{"compound": "intermetallic Sr2IrZn", "space_group": "Cm", "method": "HSE06", "theoretical band gap E_g [eV]": 0.00}
{"compound": "ZnVF6 (zinc vanadium fluoride)", "space_group": "R-3m", "method": "AM05+SOC", "mean density of states in a window of roughly ±0.2 eV centred on E_F [states/eV per atom]": 0.691, "largest single-site spin moment (m_max) [μB]": 0.904, "maximum absolute site-resolved orbital moment m_orb [μB]": 0.049}
{"compound": "ThCr2Si2-type LaNi2As2", "method": "PBEsol", "theoretical band gap E_g [eV]": 0.00}
{"compound": "Li2PbGeSeS3", "space_group": "Cm", "method": "HSE06", "volume [Å3/atom]": 21.7}
{"compound": "GePb2Te3", "space_group": "P-3m1", "method": "optB88-vdW", "remark": "doubtful", "effective mass of electrons [m₀]": 0.14}
{"compound": "NbPtGe (niobium platinum germanide)", "space_group": "P21/m", "method": "HSE06", "volume [Å3/atom]": 16.0}
{"compound": "tetragonal germanium(IV) oxide", "system": "strained +3% in shear between [001] and [110]", "method": "SOGGA11", "softest optical mode frequency at q = 0 (negative if unstable) [1/cm]": 161.4, "average electronic part of the relative permittivity": 4.123, "zero-frequency electronic refractive index (directional average)": 2.031, "observed": "unstrained GeO2 (P42/mnm): electronic permittivity 4.4 (along c); unstrained GeO2 (tetragonal, rutile, P42/mnm): refractive index 2.05"}
{"compound": "SnCGeSi5", "space_group": "Pmm2", "system": "strained +4.5% in shear between [001] and [010]", "method": "GFN1-xTB (tight binding)", "mean density of states in a window of roughly ±0.2 eV centred on E_F [states/eV per atom]": 0.101, "strain energy per atom [meV/atom]": 5.952, "stress in shear [GPa]": 2.076}
{"compound": "shcherbinaite (divanadium pentoxide)", "system": "strained +1.5% in shear between [010] and [100]", "method": "PBEsol", "remark": "without LO-TO splitting", "highest optical phonon frequency at Γ [1/cm]": 1032, "observed": "unstrained V2O5 (Pmmn): highest zone-centre phonon 992 cm⁻¹ (Raman spectroscopy)"}
{"compound": "Cu2Sb (dicopper antimonide)", "space_group": "P4/nmm", "method": "PBEsol", "ab-plane electron-phonon resistivity at 300 K [μΩ·cm]": 8.500, "c-axis electron-phonon resistivity at 300 K [μΩ·cm]": 10.25, "EPC constant λ": 0.317, "electron mean free path at 300 K [nm]": 12.87}
{"compound": "Ca2SeS2", "space_group": "C2/m", "method": "r²SCAN", "hole effective mass (harmonic mean over directions) [m₀]": 0.604}
{"compound": "RhAl (rhodium aluminide)", "space_group": "P4/mmm", "system": "cell parameters taken from AgAl", "method": "HSE03", "theoretical band gap E_g [eV]": 0.00}
{"compound": "intermetallic ZrPdIn", "space_group": "Cmcm", "method": "HISS", "mean density of states in a window of roughly ±0.2 eV centred on E_F [states/eV per atom]": 0.457}
{"compound": "wurtzite GaP", "space_group": "P63mc", "system": "+0.75% biaxial strain in the (10-10) plane", "method": "PBEsol", "theoretical band gap E_g [eV]": 1.26, "observed": "GaP (wurtzite, P63mc): band gap 2.13 eV (nanostructure, 4 K)"}
{"compound": "Mg2Zn3SeTe4", "space_group": "R3m", "method": "PBEsol", "softest optical mode frequency at q = 0 (negative if unstable) [1/cm]": 27.97}
{"compound": "intermetallic AgNi3Al4", "space_group": "Cmmm", "method": "PBEsol", "bulk elastic modulus [GPa]": 155}
{"compound": "Na2InGaS4 (sodium indium gallium sulfide)", "space_group": "I-4", "method": "MS-PBEl", "volume [Å3/atom]": 25.7}
{"compound": "In5P4Sb", "space_group": "Cm", "system": "+3% uniaxial strain along [100]", "method": "r²SCAN", "remark": "without LO-TO splitting", "highest optical phonon frequency at Γ [1/cm]": 320}
{"compound": "Cs6Au4BrCl", "space_group": "I4/mmm", "method": "PBEsol", "remark": "doubtful", "effective mass of electrons [m₀]": 0.31}
{"compound": "intermetallic Mg2PtAg", "space_group": "P4/mmm", "method": "SCAN+rVV10", "volume [Å3/atom]": 15.9}
{"compound": "Ag2CuSn", "space_group": "Pmmm", "method": "PBEsol", "bulk elastic modulus [GPa]": 109}
{"compound": "Si5C3", "space_group": "R3m", "system": "uniaxial strain ε = +2% along [0001]", "method": "non-SCC DFTB (tight binding)", "remark": "doubtful: it relaxed to a cell whose proportions differ from the given one's by over 8%", "volume [Å3/atom]": 15.1}
{"compound": "RbMgTlF4 (rubidium magnesium thallium fluoride)", "space_group": "I4mm", "system": "cell parameters taken from KMgTlF4", "method": "r²SCAN", "theoretical smallest valence-to-conduction band gap at the same k-point [eV]": 4.579}
{"compound": "InN (indium mononitride)", "space_group": "F-43m", "system": "ε = +2% along [110], all other strain components zero", "method": "r²SCAN", "average distance from each atom to its closest neighbor [angstrom]": 2.177, "shortest N–neighbor distance in the first coordination shell [angstrom]": 2.177, "d_max from N to its first coordination shell [angstrom]": 2.186}
{"compound": "Mg3ZnSeTe3", "space_group": "Cm", "method": "MACE-MPA-0 (machine-learned potential)", "ΔH_f [eV per atom]": -0.86}
{"compound": "intermetallic LaScNi2Sn2", "space_group": "P-3m1", "method": "HISS", "mean density of states in a window of roughly ±0.2 eV centred on E_F [states/eV per atom]": 0.296}
{"compound": "Y3Sb2S", "space_group": "P-3m1", "method": "HSE06", "ΔH_f [eV per atom]": -1.64}
{"compound": "ordered Sn0.125Si0.875", "space_group": "P3m1", "method": "HSE06", "remark": "doubtful", "theoretical smallest valence-to-conduction band gap at the same k-point [eV]": 0.608}
{"compound": "Al2AgCu5", "space_group": "P4/mmm", "method": "PBEsol", "bulk elastic modulus [GPa]": 145}
{"compound": "ordered Sn0.4Si0.1Ge0.5", "space_group": "Cm", "method": "LDA", "mean density of states in a window of roughly ±0.2 eV centred on E_F [states/eV per atom]": 0.020}
{"compound": "PdPtS2 (palladium platinum sulfide)", "space_group": "I4122", "method": "WC", "volume [Å3/atom]": 18.5}
{"compound": "MgHfN2 (magnesium hafnium nitride)", "space_group": "R-3m", "method": "HSE06", "theoretical band gap E_g [eV]": 2.24}